Calculated properties

* Ba2YCu4O8 (space group Cmmm): PBE+D3 unit-cell parameter a 3.877 Å, unit-cell parameter b 27.095 Å, unit-cell parameter c 3.842 Å [measured: a = 3.871, b = 27.231, c = 3.84 Å (295 K, diffraction, on the paper's own axes)]
* Th2Se5 (space group Pbcn, #60): PBE unit-cell parameter a 8.017 Å, unit-cell parameter b 10.770 Å, unit-cell parameter c 8.024 Å [measured: a = 7.922, b = 10.716, c = 7.938 Å (diffraction, on the paper's own axes)]